{"formula": "B2 AlCo", "observed": "Young's modulus 294 GPa (B2)", "xc": "PET-OMat-S (machine-learned potential)", "GH [GPa]": 101.8, "Hill Young's modulus EH [GPa]": 256.0, "elastic tensor component C11 [GPa]": 260.2, "elastic tensor component C12 [GPa]": 133.9, "elastic tensor component C44 [GPa]": 140.2, "Poisson's ratio (Voigt–Reuss–Hill average)": 0.258}
{"formula": "tetragonal Ba2HfMnO6", "sg": "No. 123", "xc": "PET-OMat-S (machine-learned potential)", "remark": "not the ground state", "GH [GPa]": 92.59, "Hill Young's modulus EH [GPa]": 226.8, "elastic tensor component C11 [GPa]": 253.7, "elastic tensor component C12 [GPa]": 78.81, "elastic tensor component C13 [GPa]": 73.96, "elastic tensor component C33 [GPa]": 276.8}
{"formula": "cubic silicon carbide", "sg": "No. 216", "case": "constrained to the GeC lattice", "observed": "unstrained SiC (beta, F-43m): Young's modulus 410 GPa (ceramic, sintered); unstrained SiC (cubic, F-43m): C11 390 GPa; unstrained SiC (zinc blende (3C, beta), F-43m): shear modulus 192 GPa (quoted earlier experiment), C12 142 GPa (quoted earlier experiment); unstrained SiC (β, F-43m): C44 256 GPa (single crystal, 298 K)", "xc": "GGA-PBEsol", "GH [GPa]": 153.7, "Hill Young's modulus EH [GPa]": 320.9, "elastic tensor component C11 [GPa]": 278.1, "elastic tensor component C12 [GPa]": 36.86, "elastic tensor component C44 [GPa]": 180.7}
{"formula": "Zr4AlGe", "sg": "P-6m2", "xc": "PET-OMAD-S (machine-learned potential)", "GH [GPa]": 55.36, "Hill Young's modulus EH [GPa]": 141.6, "elastic tensor component C11 [GPa]": 186.0, "elastic tensor component C12 [GPa]": 94.30, "elastic tensor component C13 [GPa]": 46.78, "elastic tensor component C33 [GPa]": 214.0}
{"formula": "orthorhombic Mg4CaO5", "sg": "No. 71", "xc": "SevenNet-l3i5+D3(BJ) (machine-learned potential)", "GH [GPa]": 99.34, "Hill Young's modulus EH [GPa]": 241.1, "Poisson's ratio (Voigt–Reuss–Hill average)": 0.213, "longitudinal acoustic velocity (polycrystalline average) [km s⁻¹]": 8.806, "transverse sound velocity vt of the polycrystalline aggregate [km s⁻¹]": 5.316, "θD from the mean sound velocity [K]": 805.1}
{"formula": "YScN2", "sg": "Cm", "xc": "PET-MAD-S 1.6+D3(BJ) (machine-learned potential)", "GH [GPa]": 138.2, "Hill Young's modulus EH [GPa]": 324.2, "highest Gamma-point phonon wavenumber of the calculated cell [1/cm]": 623.9, "ΔE relative to the C2/m configuration [meV atom⁻¹]": -3.689}
{"formula": "rhombohedral Sc2InAl2N5", "sg": "No. 166", "xc": "PET-MAD-S 1.6 (machine-learned potential)", "GH [GPa]": 151.6, "Hill Young's modulus EH [GPa]": 370.2, "elastic tensor component C11 [GPa]": 439.0, "elastic tensor component C12 [GPa]": 130.3, "elastic tensor component C13 [GPa]": 89.66, "elastic tensor component C33 [GPa]": 492.1}
{"formula": "hexagonal iron palladium", "sg": "No. 194", "xc": "MACE-MPA-0 (machine-learned potential)", "GH [GPa]": 62.67, "Hill Young's modulus EH [GPa]": 166.8, "elastic tensor component C11 [GPa]": 253.0, "elastic tensor component C12 [GPa]": 142.6, "elastic tensor component C13 [GPa]": 93.57, "elastic tensor component C33 [GPa]": 316.3}
{"formula": "HfSi3C2Ge2", "sg": "P3m1", "xc": "PET-OMat-S (machine-learned potential)", "GH [GPa]": 45.85, "Hill Young's modulus EH [GPa]": 119.7, "elastic tensor component C11 [GPa]": 156.1, "elastic tensor component C12 [GPa]": 72.39, "elastic tensor component C13 [GPa]": 68.35, "elastic tensor component C33 [GPa]": 197.2}
{"formula": "KCdF3", "sg": "Pm-3m", "case": "on the lattice of KMnF3", "xc": "r²SCAN", "GH [GPa]": 28.99, "Hill Young's modulus EH [GPa]": 80.80, "elastic tensor component C11 [GPa]": 246.1, "elastic tensor component C12 [GPa]": 67.06, "elastic tensor component C44 [GPa]": 10.32, "Poisson's ratio (Voigt–Reuss–Hill average)": 0.394}
{"formula": "CoPdPt", "sg": "I4mm", "xc": "EAM (force field)", "GH [GPa]": 69.51, "Hill Young's modulus EH [GPa]": 190.0, "elastic tensor component C11 [GPa]": 352.2, "elastic tensor component C12 [GPa]": 164.2, "elastic tensor component C13 [GPa]": 208.9, "elastic tensor component C33 [GPa]": 276.3}
{"formula": "tetragonal zirconium silicon selenide", "sg": "No. 129", "xc": "GGA-PBE", "GH [GPa]": 56.63, "Hill Young's modulus EH [GPa]": 136.7, "elastic tensor component C11 [GPa]": 223.9, "elastic tensor component C12 [GPa]": 60.00, "elastic tensor component C13 [GPa]": 66.08, "elastic tensor component C33 [GPa]": 57.87}
{"formula": "trigonal Ga3P2As", "sg": "No. 156", "xc": "GFN1-xTB (tight binding)", "GH [GPa]": 34.39, "Hill Young's modulus EH [GPa]": 87.70, "elastic tensor component C11 [GPa]": 115.7, "elastic tensor component C12 [GPa]": 45.39, "elastic tensor component C13 [GPa]": 34.47, "elastic tensor component C33 [GPa]": 124.9}
{"formula": "WSiC2", "sg": "R3m", "xc": "MACE-MPA-0 (machine-learned potential)", "GH [GPa]": 87.22, "Hill Young's modulus EH [GPa]": 224.5, "elastic tensor component C11 [GPa]": 316.9, "elastic tensor component C12 [GPa]": 85.35, "elastic tensor component C13 [GPa]": 123.3, "elastic tensor component C33 [GPa]": 282.0}
{"formula": "orthorhombic YSc2In2N5", "sg": "No. 44", "xc": "MACE-MPA-0 (machine-learned potential)", "GH [GPa]": 107.9, "Hill Young's modulus EH [GPa]": 268.4, "Poisson's ratio (Voigt–Reuss–Hill average)": 0.243, "longitudinal acoustic velocity (polycrystalline average) [km s⁻¹]": 7.146, "transverse sound velocity vt of the polycrystalline aggregate [km s⁻¹]": 4.162, "θD from the mean sound velocity [K]": 588.4}
{"formula": "hexagonal close-packed nickel", "observed": "Ni (Fm-3m): shear modulus 76 GPa (typical value), longitudinal speed of sound 5.8 km/s (isotropic material), transverse speed of sound 3 km/s (approximate); Ni (fcc, Fm-3m): Young's modulus 210 GPa, Poisson's ratio 0.31", "xc": "ADP (force field)", "GH [GPa]": 69.75, "Hill Young's modulus EH [GPa]": 182.5, "energy relative to fcc [meV atom⁻¹]": 22.13, "Poisson's ratio (Voigt–Reuss–Hill average)": 0.308, "longitudinal acoustic velocity (polycrystalline average) [km s⁻¹]": 5.314, "transverse sound velocity vt of the polycrystalline aggregate [km s⁻¹]": 2.799}